At the DFT (PBEsol) level, hexagonal CrRh<sub>5</sub> (P-62m) shows a density of states within about 0.2 eV of the Fermi level of 1.131 states/eV per atom, a shear modulus (Hill average) of 131.5 GPa, a Young's modulus (Hill average) of 343.8 GPa, an elastic constant C11 of 496.8 GPa, an elastic constant C12 of 198.7 GPa and an elastic constant C13 of 182.7 GPa.
At the r2SCAN meta-GGA level, an orthorhombic TlGaO<sub>2</sub>(010) slab (Ima2) (8.0 Å thick film) shows an ionization energy of 4.78 eV.
At the EAM (force field) level, tetragonal TaW<sub>4</sub>Mo<sub>4</sub> (I4/mmm) shows a bulk modulus of 273 GPa.
According to r2SCAN meta-GGA, O substituting for N in Ti5C4N (R-3m) (1 in 4) has a substitution energy of -1.88 eV.
At the DFT (PBEsol) level, a rhombohedral ScIr<sub>2</sub>Ga<sub>4</sub>(0001) slab (R-3m) (20.7 Å thick film) shows a work function of 4.18 eV.
At the HSE06 hybrid DFT level, a rhombohedral VHf<sub>2</sub>TaC<sub>4</sub>(11-20) slab (R-3m) (7.9 Å thick film) (remark: doubtful: it includes the strain energy of another functional's geometry) shows a surface energy of 3.42 J/m2.
At the HSE06 hybrid DFT level, a tetragonal Sc<sub>2</sub>IrPt(110) slab (P4/mmm) (9.1 Å thick film) shows a theoretical band gap of 0.00 eV.
At the DFT (PBEsol) level, tetragonal Pt<sub>3</sub>Pd<sub>2</sub> (I4/mmm) shows a theoretical band gap of 0.00 eV.
According to mBJ, neutral At<sub>Cd</sub> (site 1 of 2) in rhombohedral CdAt<sub>2</sub> (R-3m) (supercell of 24 atoms) (remark: doubtful: the moment doesn't fit the electron count, so bands are partly filled on this k-mesh) has a net spin moment of the cell of 1.444 μB and a largest spin moment on one atom of 0.580 μB.
At the r2SCAN meta-GGA level, the (010) surface of MgPdF4 (Cmmm) (13.3 Å film) shows a surface energy of 0.17 J/m2.
According to WC, Fe4PdNi5 (Pmmm) has a density of states within about 0.4 eV of the Fermi level of 0.892 states/eV per atom, a spin polarisation near the Fermi level of -35.40 % and a largest spin moment on one atom of 2.720 μB.
At the rSCAN level, rhombohedral Hf<sub>2</sub>PSe (R3m) (remark: doubtful: it includes the strain energy of another functional's geometry) shows a formation energy of -1.32 eV/atom.
At the PET-OMat-S+D3(BJ) (machine-learned potential) level, monoclinic Mg<sub>3</sub>ZnSi<sub>4</sub>N<sub>8</sub> (C2) shows a volume of 10.5 Å³/atom.
At the HSE06 hybrid DFT level, Pd<sub>Cu</sub> in monoclinic SrCuTaS<sub>4</sub> (P2<sub>1</sub>/m) (1 of 4 replaced) shows a theoretical widest gap near the Fermi level of 1.606 eV, a theoretical gap between filled and empty levels of 1.606 eV, a net spin moment of the cell of 1 μB and a largest spin moment on one atom of 0.550 μB.
According to DFT (PBEsol), a hexagonal Zr<sub>6</sub>PdTe<sub>2</sub>(10-10) slab (P-62m) (20.0 Å thick film) has a density of states within about 0.2 eV of the Fermi level of 0.935 states/eV per atom.
According to DFT-LDA, a (001) film of La<sub>2</sub>Rh<sub>2</sub>Zn (thickness t ≈ 12 Å (ordered-cell indices)) has a work function of 3.81 eV.
At the DFT (PBEsol) level, a tetragonal Ti<sub>4</sub>MnCo<sub>5</sub>(110) slab (P4/mmm) (4.2 Å thick film) shows a mean distance to the nearest neighbour of 2.337 Å, a distance between the film's outermost nuclei of 2.181 Å and a shortest distance between two atoms of 2.309 Å.
According to DFT (PBEsol), stannite copper zinc tin sulphide has a bulk modulus of 80 GPa. As measured, Cu2ZnSnS4 (ordered kesterite, I-4) has a bulk modulus of 74 GPa (300 K, high-pressure powder XRD).
According to DFT (PBEsol), the (110) surface of Ti3Fe2Ga (P4/mmm) (8.2 Å film) has a density of states within about 0.2 eV of the Fermi level of 0.655 states/eV per atom.
At the r2SCAN meta-GGA level, neutral Vac<sub>O</sub> (next to 1 Te and 2 V) in triclinic NiTe<sub>2</sub>V<sub>2</sub>O<sub>10</sub> (P-1) (supercell of 30 atoms) shows a net spin moment of the cell of 4 μB and a largest spin moment on one atom of 1.646 μB.
At the MVS level, Cr<sub>Ru</sub> in FeSi-type ruthenium monosilicide (P2<sub>1</sub>3) (1 of 16 replaced) (remark: doubtful: the moment doesn't fit the electron count, so bands are partly filled on this k-mesh) shows a theoretical gap between filled and empty levels of 0.000 eV.
At the rMS-RPBEl level, orthorhombic Sr<sub>4</sub>RuGaO<sub>8</sub> (Cmmm) (remark: not the ground state) shows a largest spin moment on one atom of 1.947 μB.
At the DFT (PBEsol) level, rhombohedral Pt<sub>3</sub>Ag<sub>5</sub> (R-3m) shows a density of states within about 0.4 eV of the Fermi level of 0.432 states/eV per atom.
According to MACE-MPA-0 (machine-learned potential), rhombohedral ordered PbS<sub>0.6</sub>Te<sub>0.4</sub> (R-3m) has a volume of 30.4 Å³/atom.
At the SCAN+rVV10 level, a rhombohedral PtNi<sub>2</sub>Si<sub>4</sub>(11-20) slab (R-3m) (9.2 Å thick film) shows a work function of 5.04 eV.
According to SevenNet-l3i5 (machine-learned potential), a rhombohedral MgBe<sub>2</sub>Zn<sub>2</sub>S<sub>5</sub>(11-20) slab (R3m) (3.7 Å thick film) has a surface energy of 0.28 J/m2.
At the r2SCAN meta-GGA level, neutral V<sub>N</sub> (next to 2 Al and 2 Ga) in monoclinic Ga<sub>4</sub>Al<sub>2</sub>N<sub>3</sub>P<sub>3</sub> (P2) (24-atom host supercell, chemical potentials taken from the elemental phases) shows a formation energy of 2.81 eV.
According to DFT (PBEsol), BaCuBSe3 (C2/m) has a theoretical smallest direct gap of 0.610 eV.
According to DFT (PBEsol), orthorhombic ordered ZnSe<sub>0.4</sub>Te<sub>0.6</sub> (Imm2) has a formation energy of -0.49 eV/atom.
According to DFT (PBEsol), Mg<sub>Ni</sub> (site 3 of 3) in rhombohedral Ba<sub>6</sub>Ni<sub>5</sub>O<sub>15</sub> (R32) (1 of 5 replaced) has a net spin moment of the cell of 0.000 μB and a largest spin moment on one atom of 0.000 μB.
According to DFT (PBEsol), neutral V<sub>Ga</sub> (site 1 of 4) in monoclinic CdGa<sub>5</sub>Al<sub>5</sub>O<sub>16</sub> (Cm) (supercell of 27 atoms) has a net spin moment of the cell of 3 μB and a largest spin moment on one atom of 0.469 μB.
At the HSE06 hybrid DFT level, trigonal SrRuTeO<sub>6</sub> (P312) shows a theoretical widest gap near the Fermi level of 1.904 eV, a theoretical gap between filled and empty levels of 1.904 eV and a largest spin moment on one atom of 1.338 μB.